compound & space group & system & functional & remark & result & experimental value \\
\hline
AlVO4 & I-4m2 & Pb substituting for Al, 1 in 5 & PBE & - & lattice parameter a 3.665 Å; c-axis lattice parameter 10.28 Å; per-atom volume change ΔV/V$_0$ 10.30 % & - \\
niobium vanadium oxide (NbVO$_5$) & Cm & (010) facet, slab thickness = 3.7 Å & RPBE & doubtful: it includes the strain energy of another functional's geometry & surface energy per unit area 0.35 J/m^2 & - \\
monoclinic InSe & C2/m & sheet, 1 layer & r2SCAN+D4 & - & IP 5.66 eV & - \\
scheelite-type yttrium orthovanadate & - & - & revPBE & doubtful: it includes the strain energy of another functional's geometry & E$_{form}$ -2.92 eV/atom & - \\
potassium gold antimonide (K$_3$Au$_3$Sb$_2$) & R-3m & - & PBEsol & doubtful & average high-frequency dielectric constant 11.94; long-wavelength index of refraction (isotropic average) 3.455 & - \\
ScV$_2$N$_2$Br & P-6m2 & - & SevenNet-l3i5 (machine-learned potential) & - & E$_{form}$ -0.87 eV/atom & - \\
PtCuAl4 & I422 & (100) surface, 9.2 Å film & MS2 & - & work function 4.26 eV & - \\
intermetallic TiMo(010) & Cmmm & slab thickness = 9.2 Å & PBEsol & - & work function 4.72 eV & - \\
CSi$_3$ & P3m1 & - & PBEsol & - & volume 14.4 Å^3/atom & - \\
TiSiN2O & Cc & (010) surface, 5.8 Å film & HSEsol & - & calculated smallest valence-to-conduction band gap at the same k-point 3.214 eV & - \\
PdInSn2 & P-3m1 & (11-20) surface, 8.9 Å film & PBE & - & work function 4.34 eV & - \\
Al2TeSe & R3m & - & PBEsol+D3(BJ) & doubtful: it includes the strain energy of another functional's geometry & E$_{form}$ -0.37 eV/atom & - \\
intermetallic Hf$_4$Al$_3$ & Cmmm & Zn-on-Al substitution ($\mathrm{Zn_{Al}}$), 1/12 substitution & PBEsol & - & density of states within about 0.4 eV of the Fermi energy 0.507 states/eV per atom & - \\
M'-yttrium tantalate & - & Cl-on-O substitution ($\mathrm{Cl_{O}}$) (4-fold site), 1/16 substitution & PBE & - & cell spin magnetic moment 1 Bohr magnetons & - \\
tantalum tungsten selenide (TaWSe$_4$) & - & Sb-on-W substitution ($\mathrm{Sb_{W}}$) in a sheet, 25% Sb substitution & PBE & - & density of states within about 0.4 eV of the Fermi energy 0.348 states/eV per atom & - \\
ordered ScIn$_{0.5}$Ga$_{0.5}$O$_3$ & R3 & Zn-on-Ga substitution ($\mathrm{Zn_{Ga}}$), 1/4 substitution & LDA & doubtful: it includes the strain energy of another functional's geometry & substitution energy E$_{sub}$ 3.08 eV & - \\
wurtzite CdS & P63mc & (10-10) surface, 10.7 Å film & HSE06@PBE & - & IP 6.60 eV & CdS (P63mc): ionisation energy = 7.26 eV (photoemission) \\
gallium aluminum arsenide (Ga$_5$AlAs$_6$) & P1 & neutral As on the Ga site ($\mathrm{As_{Ga}}$) (site 2 of 5), pure-element reservoirs, 24-atom supercell & PBEsol & doubtful & E$_f$ 1.92 eV & - \\
lanthanum indium scandium oxide (La$_2$InScO$_6$) & R3 & - & SevenNet-0 (machine-learned potential) & - & volume 14.3 Å^3/atom & - \\
Pb5SeTe4 & I4/mmm & (110) surface, 12.8 Å film & PBE & - & IP 4.51 eV & - \\
sodium hafnium tungsten oxide (Na$_2$HfWO$_6$) & R-3 & - & PBE & - & ρ$_{calc}$ 6.793 g cm⁻³; average nearest-neighbour interatomic distance 2.049 Å; lattice parameter a 5.567 Å; c-axis lattice parameter 13.78 Å; mean separation ⟨d⟩ between sodium and its 3 closest neighbors 2.435 Å & - \\
cobalt chromite & I4$_1$/amd & Mn-on-Co substitution ($\mathrm{Mn_{Co}}$), 1/4 substitution & r2SCAN & - & substitution energy E$_{sub}$ -1.51 eV & - \\
AlB2P3 & P3m1 & neutral P-on-B antisite (site 2 of 2), 24-atom cell, from the pure elements & PBEsol & - & E$_f$ 1.94 eV & - \\
Mo2S3Se & Pmn21 & sheet, 2 layers & GLLB-SC & - & calculated band gap E$_g$ 1.51 eV & Mo2S3Se (alloy, P63/mmc): optical gap = 1.79 eV (1 layer, photoluminescence) \\
Zr2Ir & I4/mcm & (101) surface, 8.5 Å film & r2SCAN & - & density of states within about 0.2 eV of the Fermi energy 0.977 states/eV per atom & - \\
W2Mo2SeTe7 & Pm & - & r2SCAN+rVV10 & - & density of states within about 0.4 eV of the Fermi energy 0.276 states/eV per atom & - \\
ordered Mg$_{0.75}$Hg$_{0.25}$S$_{0.25}$Te$_{0.75}$(11-20) & P3m1 & slab thickness = 6.7 Å & HSE06@PBE & - & calculated smallest valence-to-conduction band gap at the same k-point 2.631 eV & - \\
MoW2N3 & R32 & P substituting for N, 1 in 12 & r2SCAN & - & lattice parameter a 5.023 Å; c-axis lattice parameter 8.691 Å; mean dopant-site bond length (CN = 6) 2.348 Å; per-atom volume change ΔV/V$_0$ 3.987 % & - \\
hafnium silicate(010) & Cmmm & slab thickness = 13.0 Å & SevenNet-0 (machine-learned potential) & - & surface energy per unit area 1.10 J/m^2 & - \\
intermetallic IrGa$_3$ & P4$_2$/mnm & - & SCAN & - & volume 17.1 Å^3/atom & - \\
ordered HgSe$_{0.5}$Te$_{0.5}$(11-20) & P3m1 & slab thickness = 11.2 Å & PBEsol & - & average nearest-neighbour interatomic distance 2.659 Å; z$_{max}$ − z$_{min}$ of the slab's atomic positions 9.580 Å; shortest interatomic contact 2.576 Å & - \\
cobalt nickel silicide (CoNi$_2$Si$_6$) & P-3m1 & - & r2SCAN & - & density of states within about 0.4 eV of the Fermi energy 0.174 states/eV per atom & - \\